HSE06+D3 predicts that AgBe2AlTe4 in I-42m has a mean atomic volume of 25.0 Å³ per atom. r2SCAN predicts that MnFe₂Co₃ in P4/mmm has a mean atomic volume of 11.5 Å³ per atom. HSE06+D3 predicts that Sn₅Te₆ in R3̄m has a mean atomic volume of 29.9 Å³ per atom. r2SCAN+rVV10 gives GeSe2 in Ibam a mean atomic volume of 29.0 Å³ per atom. rev-vdW-DF2 gives CuC₂N₃ in Cmcm a mean atomic volume of 13.6 Å³ per atom. r2SCAN predicts that Sc₂Rh₃In in P3̄m1 has a mean atomic volume of 16.4 Å³ per atom. r2SCAN predicts that HfN in P6₃/mmc has a mean atomic volume of 11.6 Å³ per atom. Experimentally, HfN (Fm-3m) has a volume of 11.53 Å³/atom (diffraction). r2SCAN predicts that Lu2O3 in Ia-3 has a mean atomic volume of 13.9 Å³ per atom. Experiment gives Lu2O3 (Ia-3) a volume of 14.04 Å³/atom (diffraction).